Calculated properties

Within DFT-PBEsol, the (001) surface of rock-salt InP (Fm-3m) (8.2 Å film) is found to have a surface energy per unit area of 0.52 J/m2. In experiments on InP (F-43m), the surface energy is 0.86 J/m² ((110) face, fracture surface energy). Within MACE-MPA-0 (machine-learned potential), the (001) facet of α-cristobalite silica (7.0-Å-thick slab) is found to have a surface energy per unit area of 1.91 J/m2. In experiments on SiO2 (phase not stated), the mean surface energy is 0.307 J/m² (silica). An isolated sheet of BiSbS2I2 (Pmn2_1) (2-layer slab) was studied in PBE+D3 (remark: doubtful), where its directional harmonic mean hole mass ⟨1/m_h*⟩⁻¹ equals 1.136 m₀. Within DFT-PBEsol, the Vac_O^{0} defect (next to 3 In and 1 Mg) in MgInAlO4 (R3m) (28-atom supercell) is found to have a calculated largest energy gap near the Fermi level of 1.468 eV and a calculated electronic gap between occupied and empty levels of 1.468 eV. In3GaPSb3 (Pmm2) was studied in DFT-r2SCAN, where its volume per atom equals 31.1 Å³/atom. Within MACE-MPA-0+D3(BJ) (machine-learned potential), an isolated sheet of ordered In0.5Ga0.5Se (P3m1) (1 layer thick) is found to have a cleavage energy E_cl of 0.30 J/m2. SrZnAlSi2 (P3m1) was studied in SevenNet-l3i5 (machine-learned potential), where its volume per atom equals 22.8 Å³/atom. The (001) facet of V2WGe6 (C222) (13.3-Å-thick slab) was studied in DFT-PBE, where its D(E) averaged from about 0.2 eV below to about 0.2 eV above E_F equals 0.794 states/eV per atom. Within PET-MAD-S 1.6 (machine-learned potential), Ti3Hf2C2N3 (R3m) is found to have an E_form of -1.65 eV per atom. Within PBE0, ordered W0.5Mo0.5O3 (P4mm) is found to have a calculated largest energy gap near the Fermi level of 1.922 eV and a calculated electronic gap between occupied and empty levels of 1.922 eV. The (110) surface of MgO (Fm-3m) (10.4 Å film) was studied in LAK, where its electron affinity equals 2.40 eV. In experiments on MgO (Fm-3m), the electron affinity is 1 eV. ordered LaMg0.75Zn0.25 (Im-3m) was studied in DFT-r2SCAN, where its polycrystalline P-wave velocity equals 3.720 km/s, its transverse elastic wave velocity in the polycrystal equals 2.154 km/s and its θ_D from elastic constants equals 228.9 K. Within PBE+D3(BJ), In6Te2Se3S (Cm) is found to have a volume per atom of 27.2 Å³/atom. The (001) facet of MnFe2 (Fmmm) (11.9-Å-thick slab) was studied in DFT-PBE, where its calculated energy gap equals 0.00 eV. bcc tantalum was studied in DFT-r2SCAN, where its D(E) averaged from about 0.2 eV below to about 0.2 eV above E_F equals 1.232 states/eV per atom and its average v_F equals 6.312 10⁵ m/s. Within DFT-PBEsol, InGaPSb (Pmm2) is found to have an excess enthalpy over a mechanical mixture of P-4m2 In2PSb and P-4m2 Ga2PSb of 17.73 meV/atom. The (010) facet of ordered Zr0.25Ti0.75O2 (Cmmm) (10.0-Å-thick slab) was studied in r2SCAN+rVV10, where its electron affinity equals 5.47 eV. Within PBE+D3(BJ), the Vac_Te^{0} defect (next to 3 Bi and 3 Sb) in BiSbTe3 (P-1) (relative to the pure elements, supercell of 30 atoms) is found to have a defect formation enthalpy ΔH_f of 1.89 eV. ordered Hf0.75Zr0.25N (C2/m) was studied in DFT-r2SCAN, where its unit-cell edge length a equals 10.63 Å, its lattice parameter b equals 3.201 Å, its lattice parameter c equals 5.556 Å, its ρ_calc equals 12.18 g/cm³, its ⟨d_NN⟩ equals 2.247 Å and its β (conventional cell) equals 100.1 deg. In5GaSbAs5 (Cm) was studied in SevenNet-l3i5+D3(BJ) (machine-learned potential), where its volume per atom equals 28.5 Å³/atom. Within DFT-r2SCAN, an isolated sheet of 2H-niobium disulfide (P6_3/mmc) (2-layer slab) is found to have a work function Φ of 6.22 eV. Within DFT (LDA), the (110) facet of ordered Ta0.5Nb0.5C (P4/mmm) (11.1-Å-thick slab) is found to have a D(E) averaged from about 0.2 eV below to about 0.2 eV above E_F of 0.347 states/eV per atom. hexagonal-diamond germanium (P6_3/mmc) was studied in MACE-MPA-0 (machine-learned potential), where its volume per atom equals 23.6 Å³/atom. In the lab, Ge (Fd-3m) shows a volume of 22.64 Å³/atom (298 K, diffraction). The O_i^{0} defect in TiSnS3Se (P3m1) (24-atom simulation cell, +1.6% equibiaxial strain parallel to (0001)) was studied in PBE0 (remark: doubtful: the cells may differ in a second way, such as a distortion that only some of them made, so their differences needn't come from the stated change), where its calculated largest energy gap near the Fermi level equals 2.151 eV and its calculated electronic gap between occupied and empty levels equals 2.151 eV.